{"compound": "CaMnIrGe2 (100)", "space_group": "I-4m2", "system": "d_slab = 4.0 Å", "method": "GGA-PBEsol", "theoretical energy gap [eV]": 0.00}
{"compound": "Hf3Fe2In", "space_group": "P4/mmm", "system": "neutral interstitial hafnium, 24 atoms/cell", "method": "GGA-PBEsol", "N(E) within ~0.4 eV of EF [states/eV per atom]": 0.734, "spin polarization near EF [%]": 1.45}
{"compound": "Ti5Mn4Co", "space_group": "P4/mmm", "method": "r²SCAN+rVV10", "remark": "doubtful", "N(E) within ~0.4 eV of EF [states/eV per atom]": 0.770, "spin polarization near EF [%]": -55.48, "maximum local spin moment [μ_B]": 2.044}
{"compound": "Bi2SSe2", "space_group": "R3m", "method": "TASK", "theoretical energy gap [eV]": 1.59}
{"compound": "Ca2Rh4InSb3", "space_group": "C222", "system": "lead-on-antimony substitution (4-fold site), 1/9 substitution", "method": "N12", "N(E) within ~0.4 eV of EF [states/eV per atom]": 0.622}
{"compound": "MgFeCr4O8", "space_group": "Imm2", "system": "neutral missing chromium atom (site 2 of 2), 28-atom simulation cell, with respect to the elemental phases", "method": "GGA-PBEsol", "remark": "doubtful", "formation energy E_f [eV]": 2.63}
{"compound": "ScCo (110)", "space_group": "Pm-3m", "system": "d_slab = 8.7 Å", "method": "r²SCAN+rVV10", "maximum local spin moment [μ_B]": 1.393}
{"compound": "ScIn2AlN4", "space_group": "R3m", "system": "mercury-on-aluminum substitution, 1/4 substitution", "method": "r2SCAN meta-GGA", "total magnetic moment per cell [μ_B]": 1, "maximum local spin moment [μ_B]": 0.179}
{"compound": "Fe3Ni", "space_group": "R-3m", "system": "(0001) surface, 4.0 Å film", "method": "r2SCAN meta-GGA", "N(E) within ~0.2 eV of EF [states/eV per atom]": 0.639, "spin polarization near EF [%]": -57.08, "maximum local spin moment [μ_B]": 3.099}
{"compound": "Pd3PtCu2Al2", "space_group": "Fmm2", "method": "PET-OMAD-S (machine-learned potential)", "E_form [eV atom⁻¹]": -0.64}
{"compound": "PdNi4", "system": "(110) surface slab, roughly 8 Å in thickness, a {210} face of the cubic parent, outermost nickel substituted with cobalt", "method": "HSEsol", "N(E) within ~0.2 eV of EF [states/eV per atom]": 0.249, "spin polarization near EF [%]": -16.14, "maximum local spin moment [μ_B]": 2.098}
{"compound": "VMo4Ge3", "space_group": "C2/c", "system": "neutral molybdenum antisite on the vanadium site, 32 atoms/cell", "method": "r2SCAN meta-GGA", "average outward displacement of the defect's nearest neighbors [angstrom]": 0.041, "maximum host-atom displacement Δr_max [angstrom]": 0.051}
{"compound": "Y2AuCu4Ga3", "space_group": "P-4m2", "method": "r2SCAN meta-GGA", "lattice constant a [angstrom]": 4.100, "unit-cell edge length c [angstrom]": 10.22}
{"compound": "LaYSeS (11-20)", "space_group": "R3m", "system": "d_slab = 16.1 Å", "method": "rVV10", "N(E) within ~0.2 eV of EF [states/eV per atom]": 0.679}
{"compound": "TiW", "space_group": "R3", "system": "neutral missing titanium atom (12-fold site), 32 atoms/cell", "method": "GGA-PBEsol", "remark": "doubtful: the average over energy may be far from the value at the Fermi level itself, and can even change the other way", "N(E) within ~0.4 eV of EF [states/eV per atom]": 1.045}
{"compound": "InGaSSe", "space_group": "P2/m", "method": "HISS", "theoretical lowest direct band-gap energy E_dir [eV]": 2.659, "directional harmonic mean hole mass ⟨1/mh*⟩⁻¹ [m₀]": 0.529}
{"compound": "Cs2RuCl2Br4", "space_group": "I4/mmm", "system": "neutral missing ruthenium atom, 36-atom simulation cell, with respect to the elemental phases", "method": "PET-OMat-S (machine-learned potential)", "formation energy E_f [eV]": 4.19}
{"compound": "Zn7SSe6", "space_group": "Imm2", "system": "neutral missing zinc atom (site 3 of 4), 28 atoms/cell", "method": "GGA-PBEsol", "remark": "doubtful", "total magnetic moment per cell [μ_B]": 0.249, "maximum local spin moment [μ_B]": 0.069}
{"compound": "MnAgIn2Se4", "space_group": "I-42m", "system": "neutral Ag-on-In antisite, 32-atom cell", "method": "PBEsol+DMFT", "max. long-lived d moment (PM state) [μ_B]": 4.484, "maximum equal-time d-shell moment [μ_B]": 4.528}
{"compound": "ZrAuGa (001)", "space_group": "Pnma", "system": "d_slab = 11.8 Å", "method": "HSE06 hybrid DFT", "theoretical energy gap [eV]": 0.00}
{"compound": "Ti2Ag2Cu2AlGa", "space_group": "P-4m2", "method": "GGA-PBEsol", "cell volume per atom [A^3/atom]": 14.7}
{"compound": "Ti3Ru", "space_group": "P4/mmm", "system": "tantalum-on-titanium substitution (14-fold site), 1/24 substitution", "method": "GGA-PBEsol", "substitution energy E_sub [eV]": -0.02}
{"compound": "GdHg", "space_group": "Pm-3m", "method": "CHGNet 0.3.0 (machine-learned potential)", "cell volume per atom [A^3/atom]": 26.7, "experimental value": "volume = 25.72 Å³/atom (diffraction)"}
{"compound": "Ca2Ir2Ga (100)", "space_group": "Immm", "system": "d_slab = 4.0 Å", "method": "r2SCAN meta-GGA", "average nearest-neighbor distance ⟨dNN⟩ [angstrom]": 2.610, "film thickness (nucleus to nucleus) [angstrom]": 2.929, "minimum atomic pair distance r_min [angstrom]": 2.408}